| Formula | Space group | System | experiment | Theory | Atomic volume [Å³/atom] |
|---|---|---|---|---|---|
| fluorite-type LuH2 | No. 225 | - | volume 10.62 Å³/atom (diffraction) | PET-OMat-S (machine-learned potential) | 11 |
| SbBN2 | No. 115 | - | - | PBEsol | 10 |
| Cd2CaP2 | No. 164 | - | volume 22.28 Å³/atom (diffraction) | PET-OMat-S (machine-learned potential) | 23 |
| ZnO | No. 216 | at p = 10 GPa | ZnO (P63mc) at ambient pressure: volume 11.90 Å³/atom (293 K, diffraction) | rigid-ion Morse (force field) | 11 |